Compound	Symmetry	Case	Theory	Atomic volume [Å^3/atom]	experiment
Mg3Sn3S2Te4	P4mm	-	r²SCAN	27.3	-
Ca3Ag4In2	C2/m	-	PET-OMAD-S (machine-learned potential)	23.6	-
AuAsS$_4$	C2/c	-	HSE06	25.0	-
Ni$_2$Ga$_2$Se$_5$	P-3m1	-	LDA	19.4	-
K4CuAgSbBi	Cm	+1.5% uniaxial strain along [001]	PET-OMAD-S (machine-learned potential)	33.2	-
Ti3TaC3	Cmcm	+0.8% biaxial strain in the (010) plane	PET-MAD-S 1.6 (machine-learned potential)	11.8	-
Ba$_2$PtCuAl$_4$	Amm2	-	LDA	22.7	-
C₆H₁₈AlCl₃N₂	Pnma	+2% uniaxial strain along [100]	r2SCAN+D4	10.0	unstrained C6H18AlCl3N2 (Pnma): volume 10.38 Å³/atom (203 K, diffraction)